{"compound": "Ti3CN2", "space_group": "P-3m1", "system": "+0.5% biaxial strain in the (11-20) plane", "method": "DFT-LDA", "calculated Eg [eV]": 0.00}
{"compound": "CaCu5-type SrPt5", "system": "using the CaPt5 cell parameters", "method": "r²SCAN", "calculated Eg [eV]": 0.00}
{"compound": "ordered MoS0.25Se1.25Te0.5", "space_group": "P3m1, trigonal", "system": "P3m1 atomic arrangement with 12% mixed pairs", "method": "PBE+D3(BJ)", "lattice parameter a [Å]": 3.315, "c [Å]": 25.75, "density [g/cc]": 7.224, "mean nearest-neighbor separation [Å]": 2.542}
{"compound": "α-tin", "method": "GGA-PBE", "density of states within about 0.2 eV of the Fermi energy [states/eV per atom]": 0.086, "shear modulus (VRH average) [GPa]": 20.27, "VRH Young's modulus [GPa]": 51.14, "elastic stiffness coefficient c11 [GPa]": 54.84, "elastic stiffness coefficient c12 [GPa]": 26.18, "elastic stiffness coefficient c44 [GPa]": 25.57, "measured": "C11 = 69 GPa (gray tin, 300 K), C12 = 29 GPa (diamond), C44 = 36.2 GPa (semiconducting form); Sn (I41/amd): Young's modulus = 44.3 GPa (298 K); Sn (β (tetragonal), I41/amd): shear modulus = 20.6 GPa"}
{"compound": "CoPdPt2Ni4", "space_group": "Pmmm, orthorhombic", "method": "DFT-LDA", "density of states within about 0.2 eV of the Fermi energy [states/eV per atom]": 1.485, "spin polarization near the Fermi level [%]": -45.09, "maximum site-projected spin moment [Bohr magnetons]": 1.677}
{"compound": "ordered PbS0.5Se0.5", "space_group": "Fd-3m, cubic", "method": "GGA-PBEsol", "density [g/cc]": 8.089, "mean nearest-neighbor separation [Å]": 2.979, "lattice parameter a [Å]": 11.99}
{"compound": "Na2Zn2SiSe", "space_group": "P4mm, tetragonal", "system": "(001) biaxial strain, ε = -1.5%", "method": "GGA-PBEsol", "lattice strain perpendicular to the (001) planes [%]": 0.947}
{"compound": "InGaAlP3", "space_group": "P3m1, trigonal", "method": "GGA-PBE", "lowest ω_opt(Γ) (< 0 if imaginary) [cm^-1]": 59.74}
{"compound": "MgPt", "space_group": "P2_13, cubic", "method": "GGA-PBE", "remark": "doubtful: it includes the strain energy of another functional's geometry", "formation energy per atom [eV atom⁻¹]": -0.70, "measured": "formation enthalpy = -157 kJ/mol (give or take 0.022, at 298 K, by solution calorimetry)"}
{"compound": "SiO2 (silica)", "space_group": "C2/c, monoclinic", "system": "uniaxially strained by -4.5% along [010], zero transverse strain", "method": "HSE", "calculated Eg [eV]": 7.56, "measured": "unstrained SiO2 (quartz, P3121): band gap = 9.0 eV (approximate)"}
{"compound": "BaPbAsI", "space_group": "Pmm2, orthorhombic", "method": "GGA-PBE", "lattice parameter a [Å]": 4.508, "unit-cell edge length b [Å]": 5.451, "c [Å]": 8.354, "density [g/cc]": 4.419, "mean nearest-neighbor separation [Å]": 3.060}
{"compound": "HfS2 (hafnium disulfide)", "system": "2D sheet, using the TaS2 cell parameters", "method": "GGA-PBE", "mean nearest-neighbor separation [Å]": 2.503, "z_max − z_min of the atomic positions [Å]": 3.134, "average distance from the Hf site to its 6 nearest neighbors [Å]": 2.503}
{"compound": "GaAlNAs", "space_group": "P3m1", "system": "-1% biaxial strain in the (0001) plane", "method": "SevenNet-0 (machine-learned potential)", "strain energy [meV/atom]": 1.310, "average of the two in-plane principal stresses (tension taken as positive) [GPa]": -1.194}
{"compound": "ordered Zn0.5Hg0.5Se0.5Te0.5", "space_group": "Pmm2, orthorhombic", "system": "(001) biaxial strain, ε = +1.5%", "method": "GGA-PBE", "longest center-to-vertex distance in the Te coordination polyhedron [Å]": 2.843, "lattice strain perpendicular to the (001) planes [%]": -1.898}
{"compound": "TaNbO5", "space_group": "P2_1/m, monoclinic", "system": "(001) biaxial strain, ε = +2.4%", "method": "RPBE", "calculated Eg^dir [eV]": 1.809}
{"compound": "CrNbTe2O10", "space_group": "P4", "method": "GGA-PBEsol", "density [g/cc]": 5.224, "mean nearest-neighbor separation [Å]": 1.814, "c [Å]": 3.916, "average distance from the Te site to its 4 nearest neighbors [Å]": 1.948}
{"compound": "K2Zn3P2Cl2", "space_group": "Ima2, orthorhombic", "method": "GGA-PBE", "conduction-band effective mass [m_e]": 0.33}
{"compound": "CsCl-type RhMg", "space_group": "Pm-3m", "method": "r²SCAN", "density [g/cc]": 7.170, "mean nearest-neighbor separation [Å]": 2.675, "lattice parameter a [Å]": 3.089, "average distance from the Mg site to its 8 nearest neighbors [Å]": 2.675, "measured": "a = 3.099 Å (CsCl type, 298 K)"}
{"compound": "hexagonal delafossite ScCuO2", "system": "(0001) biaxial strain, ε = +0.8%", "method": "GGA-PBE", "volume [Å^3/atom]": 13.3, "measured": "unstrained ScCuO2 (P63/mmc): volume = 12.77 Å³/atom (100 K, diffraction)"}
{"compound": "AuInCr4Te8", "space_group": "F-43m", "method": "MACE-MPA-0 (machine-learned potential)", "lowest ω_opt(Γ) (< 0 if imaginary) [cm^-1]": 52.22}
{"compound": "ordered Hf0.75Zr0.25O2", "space_group": "Pmm2, orthorhombic", "method": "WC", "remark": "doubtful: it includes the strain energy of another functional's geometry", "formation energy per atom [eV atom⁻¹]": -3.65}
{"compound": "WVO4", "space_group": "P21/c", "system": "spins alternating (001) planes", "method": "GGA-PBE", "density of states within about 0.4 eV of the Fermi energy [states/eV per atom]": 0.593, "maximum site-projected spin moment [Bohr magnetons]": 1.185, "energy relative to the ferromagnetically initialized configuration [meV per V atom]": 23.71}
{"compound": "InGa2B3As2P4", "space_group": "P1, triclinic", "method": "GGA-PBEsol", "formation energy per atom [eV atom⁻¹]": 0.02}
{"compound": "ordered CdS0.5Te0.5", "space_group": "R3m, rhombohedral", "system": "+3% strain applied along the [1-100] axis", "method": "Stillinger-Weber (force field)", "strain energy [meV/atom]": 5.304, "uniaxial stress (tension positive) [GPa]": 1.984}
{"compound": "FeNiBi2", "space_group": "Cmmm, orthorhombic", "system": "+1.2% strain applied along the [100] axis", "method": "GGA-PBEsol", "density of states within about 0.4 eV of the Fermi energy [states/eV per atom]": 0.849, "spin polarization near the Fermi level [%]": -31.47, "maximum site-projected spin moment [Bohr magnetons]": 2.397, "strain energy [meV/atom]": 0.764, "uniaxial stress (tension positive) [GPa]": 1.085}
{"compound": "TiCrN2", "space_group": "Fd-3m, cubic", "method": "GGA-PBEsol", "formation energy per atom [eV atom⁻¹]": -1.25}
{"compound": "defect chalcopyrite mercury gallium selenide", "method": "GGA-PBEsol", "calculated Eg^dir [eV]": 0.918, "measured": "smallest direct gap = 1.95 eV (thiogallate, 300 K, optical)"}
{"compound": "NbSe2 (niobium diselenide)", "system": "2D sheet, ε_biax = +1.2% in plane", "method": "GGA-PBE", "remark": "without LO-TO splitting", "highest optical phonon frequency at Γ [cm^-1]": 277}
{"compound": "MgCl2 (magnesium chloride)", "space_group": "P6_3/mmc, hexagonal", "method": "PBEsol+D3(BJ)", "volume [Å^3/atom]": 24.8, "measured": "MgCl2 (P-3m1): volume = 22.68 Å³/atom (diffraction)"}
{"compound": "ScBN2", "space_group": "P3m1, trigonal", "method": "PET-OMAD-S (machine-learned potential)", "remark": "doubtful: the cell is unstable against strain in DFT", "elastic stiffness coefficient c11 [GPa]": -1354, "elastic stiffness coefficient c12 [GPa]": 1633, "elastic stiffness coefficient c13 [GPa]": 159.9, "elastic stiffness coefficient c33 [GPa]": 351.1, "elastic stiffness coefficient c44 [GPa]": -1007}
{"compound": "ScSbSeTe2", "system": "sheet", "method": "GGA-PBEsol", "average in-plane Young's modulus of the sheet [N/m]": 60.27}
{"compound": "ordered AlSe0.5S0.5", "space_group": "Pmn2_1, orthorhombic", "system": "-0.8% strain applied along the [100] axis", "method": "GGA-PBE", "volume [Å^3/atom]": 25.3}